crystal & symmetry & case & experiment & method & remark & result \\
\hline
LiHS & Pmc21 & Sb substituting for S (site 1 of 2), 1 in 8 & - & r²SCAN & - & net spin magnetisation per cell 1 μB; maximum local spin moment 0.334 μB \\
AlGa3Te2Se2 & Cm, No. 8 & - & - & LDA & doubtful: it includes the strain energy of another functional's geometry & ΔE_mix vs. R3m Al2TeSe and R3m Ga2TeSe -6.623 meV/atom \\
carbon & - & sheet & - & revPBE+D3(BJ) & doubtful & workfunction 4.14 eV \\
HfZrTi6O16 & Pmmm, No. 47 & - & - & GFN1-xTB (tight binding) & doubtful & conduction-band effective mass 2.07 m0 \\
(100) lutetium nickel borocarbide surface & I4/mmm, No. 139 & 6.9 Å film & - & GGA-PBEsol & - & mean nearest-neighbor separation 1.814 angstrom; slab thickness d between the centres of the outermost atoms 5.365 angstrom; shortest interatomic distance 1.456 angstrom \\
(100) SnSiGe2 surface & Pmn2_1, No. 31 & 4.1 Å film, hydrogen-capped & - & r²SCAN & - & ionization potential 5.09 eV \\
(11-20) Ca2SeTe surface & R3m, No. 160 & 9.5 Å film & - & r²SCAN & - & ionization potential 5.39 eV \\
InGaAlAs3 & Pmm2, No. 25 & Ge on the Al site, 1 in 4 & - & LDA & - & lattice constant a 4.080 angstrom; b-axis lattice constant 12.31 angstrom; lattice constant c 5.767 angstrom; mean dopant–neighbour distance over the 4 closest atoms 2.485 angstrom; relative variation of the volume per atom 1.330 % \\
InGaAl2Se5S & Pm, No. 6 & - & - & PET-OMat-S (machine-learned potential) & - & polycrystalline shear modulus in the Voigt-Reuss-Hill approximation 11.51 GPa; Young's modulus (Voigt–Reuss–Hill average) 29.67 GPa; Γ-point frequency of the computational cell's topmost phonon branch 410.6 cm⁻¹; ΔE_mix vs. Pm InGaAl2Se6 and Pm InGaAl2S6 13.66 meV/atom; Poisson's ratio (Hill) 0.288; polycrystalline longitudinal elastic wave velocity v_l 3.088 km/s \\
GeSnO4 & P2_1/c, No. 14 & neutral Ge vacancy, 36-atom cell & - & GGA-PBE & - & average outward relaxation of the first-neighbor shell around the defect 0.124 angstrom; maximum displacement of a host atom from its unrelaxed position 0.327 angstrom \\
(001) Ta3Nb2 surface & C2/m, No. 12 & 15.4 Å film & - & LDA & - & DOS within ~0.2 eV of E_F 1.139 states/eV per atom \\
SbTaSe4 & - & sheet & - & GGA-PBEsol & - & lattice constant a 3.518 angstrom; b-axis lattice constant 6.614 angstrom; mean nearest-neighbor separation 2.611 angstrom; height difference Δz between the highest and lowest atoms 3.383 angstrom; average distance between Sb and its 6 nearest neighbours 2.837 angstrom \\
(010) SnSi3CGe3 surface & Cm, No. 8 & 3.8 Å film & - & GGA-PBEsol & - & specific surface energy 0.89 J/m^2 \\
CaSrF4 & R-3m, No. 166 & La on the Ca site, 1 in 4 & - & GGA-PBEsol & - & lattice constant a 4.018 angstrom; lattice constant c 19.69 angstrom; mean dopant–neighbour distance over the 8 closest atoms 2.439 angstrom; relative variation of the volume per atom 4.403 % \\
SiSn & P3m1, No. 156 & Ga on the Si site (next to 1 Si and 3 Sn), 1 in 12 & - & GGA-PBEsol & - & substitutional energy -0.13 eV \\
ZrSeTe & P3m1, No. 156 & sheet, 2 layers & - & PBE+D3(BJ) & - & cleaving energy 0.52 J/m^2 \\
(11-20) CuPt-ordered Ga2PAs surface & - & 4.0 Å film & - & LDA & doubtful: it includes the strain energy of another functional's geometry & specific surface energy 0.73 J/m^2 \\
LiAgCl2 & C2/m, No. 12 & Na on the Li site, 1 in 8 & - & GGA-PBE & - & substitutional energy -0.04 eV \\
2H-WSSe & P63mc & sheet, 2 layers & - & r2SCAN+D3(BJ) & - & cleaving energy 0.52 J/m^2 \\
GaSc5N6 & P-6m2, No. 187 & neutral Sc vacancy (site 3 of 3), 36-atom cell, from the pure elements & - & PET-OMat-S (machine-learned potential) & - & defect formation energy 9.43 eV \\
TaSiC2 & P3m1, No. 156 & In on the Si site (site 2 of 3), 1 in 12 & - & GGA-PBE & - & substitutional energy 2.73 eV \\
β-gallium(II) selenide & - & Si on the Ga site, 1 in 16 & undoped GaSe (P63/mmc): band gap 2.0 eV & optB88-vdW & - & calculated widest band gap in the vicinity of the Fermi level 0.695 eV; calculated electronic gap between occupied and empty levels 0.000 eV \\
MgZnSe2 & P3m1, No. 156 & - & - & PET-MAD-S 1.6 (machine-learned potential) & - & V/N 24.5 A^3/atom \\
HfZr2TiSO7 & C2 & - & - & GGA-PBEsol & - & ΔE_f -3.05 eV/atom \\
Sn7Si & P-43m & - & - & GFN1-xTB (tight binding) & - & alloy formation energy referenced to the Fd-3m phases of silicon and tin 36.58 meV/atom \\
wurtzite MgTe & P63mc & neutral Mg vacancy, 36-atom cell & undoped MgTe (β, wurtzite, P63mc): band gap 3.49 eV (direct) & HSEsol & - & calculated widest band gap in the vicinity of the Fermi level 2.420 eV; calculated electronic gap between occupied and empty levels 0.095 eV; net spin magnetisation per cell 2 μB; maximum local spin moment 0.292 μB \\
TaNbAsP & Pc, No. 7 & Mo on the Nb site, 1 in 8 & - & GGA-PBE & - & substitutional energy 0.96 eV \\
AuCuSn2 & P-3m1 & (10-10) surface, 3.7 Å film & - & RPBE & - & workfunction 4.09 eV \\
(0001) Pd3Zn surface & P6_3/mmc, No. 194 & 4.5 Å film & - & GGA-PBE & - & mean nearest-neighbor separation 2.683 angstrom; slab thickness d between the centres of the outermost atoms 2.264 angstrom; shortest interatomic distance 2.683 angstrom \\
(11-20) Zn2SeTe surface & P3m1, No. 156 & 6.2 Å film & - & GGA-PBEsol & - & mean nearest-neighbor separation 2.443 angstrom; slab thickness d between the centres of the outermost atoms 4.661 angstrom; shortest interatomic distance 2.371 angstrom \\
Ga2AlP2As & P3m1 & neutral Ga interstitial, 24-atom cell, from the pure elements & - & GGA-PBEsol & doubtful & defect formation energy 3.02 eV \\
(100) rhodium germanide surface & Pnma, No. 62 & 8.5 Å film & - & GGA-PBE & doubtful: it includes the strain energy of another functional's geometry & specific surface energy 1.92 J/m^2 \\